{"compound": "GaSe", "space_group": "P-6m2", "method": "PBE+D3(BJ)", "cell volume per atom [Å³/atom]": 24.5, "measured": "volume = 24.14 Å³/atom (diffraction)"}
{"compound": "Al8 Co3 (100)", "space_group": "C2/m, no. 12", "system": "4.0 Å thick layer", "method": "r2SCAN", "near-Fermi-level density of states (DOS, window half-width ≈ 0.2 eV) [states/eV per atom]": 0.921}